DFT results

- Ca2CuS3 (Immm): GGA-PBEsol (remark: without LO-TO splitting) top optical phonon 386 cm-1
- Sc2PdGa3 (P3m1): PET-MAD-S 1.6 (machine-learned potential) lowest optical phonon at the zone centre (negative if imaginary) 109.5 cm⁻¹
- tetragonal AuCd2GaTe4 (#121): SevenNet-0 (machine-learned potential) bulk modulus 37 GPa
- monoclinic Cs2BaCd2O4 (#12): r2SCAN meta-GGA (remark: doubtful) hole mass (harmonic mean over directions) 2.038 m_e
- cubic Cu3AsS4 (#215): GGA-PBEsol energy of formation -0.2 eV/atom; vs measured: Cu3AsS4 (Pmn21): formation enthalpy -0.2231 eV/atom (powder, 298 K, EMF)
- tetragonal ZrTi2CuCd2 (#139): HSE06 hybrid DFT density of states within about 0.4 eV of the Fermi level 0.516 states/eV per atom, spin polarisation near the Fermi level 12.54 %, largest spin moment on one atom 1.431 μB
- Al7P2As3Sb2 (R3m), -1.5% biaxial strain in the (10-10) plane: PBE0-1/3 calculated smallest direct gap 2.357 eV
- Mg2Cd2S3Se (P3m1): r2SCAN meta-GGA mean electron mass 0.20 m_e